First-principles data

crystal  space group  theory  result  observed
LaPdGe₂  Cmcm  r2SCAN  formation energy -0.89 eV/atom  -
CsTlWO4  P-1  r2SCAN  formation energy -2.07 eV/atom  -
magnesite (magnesium carbonate)  R3̄c  r2SCAN  volume 9.3 Å³/atom  volume = 9.31 Å³/atom (297 K, diffraction)
K₂CeF₆  P6̄2m  r2SCAN  magnetic moment 0.00 μB/atom  -
BaCu5AgP2  P4/mmm  r2SCAN+rVV10  share of sunlight that a flat surface absorbs 51 %; plasmonic quality −ε1/ε2 at 633 nm 0.00; reflectance at 633 nm 46 %  -
BeICl  Pna2₁  r2SCAN+rVV10  density 3.53 g/cm³; energy above competing phases 45 meV/atom; cohesive energy 3.35 eV/atom  -
YMgIr₄  F4̄3m  isotropic Eliashberg theory in PBEsol  superconducting temperature by isotropic Eliashberg theory 10.5 K  -
Ag₃PS₄ (silver tetrathiophosphate)  I4̄2m  HSE06 with spin-orbit coupling  calculated band gap 2.13 eV  Ag3PS4 (Pmn21): optical gap = 2.43 eV (at room temperature, by diffuse reflectance)
TaP (tantalum phosphide)  I4₁md  r2SCAN with spin-orbit coupling  mean spin splitting at the Fermi level in r2SCAN 151 meV  -
Li₅BiO₅  P1̄  HSE06  calculated least direct gap 3.48 eV; density 4.70 g/cm³  -
HfTi₄Ta  P6/mmm  PBEsol, fully quasi-harmonic  mean linear thermal expansion at 300 K in the full quasi-harmonic approximation by PBEsol 7.8 10⁻⁶/K  -
KMgBO₃  P2₁3  r2SCAN, for one domain at 0 K  size of the longitudinal piezoelectric coefficient d along c 0.0 pC/N  -
Ti₆AgCd  Pm3̄  r2SCAN  formation energy 0.02 eV/atom  -
Cs2PdBr4  P4/mmm  r2SCAN+rVV10  formation energy -1.36 eV/atom  -
PdZr₂Se₂S₂  Pm  r2SCAN  density 5.49 g/cm³; energy above competing phases 36 meV/atom; cohesive energy 5.19 eV/atom  -
HgGeF6  R-3  r2SCAN  formation energy -2.28 eV/atom  -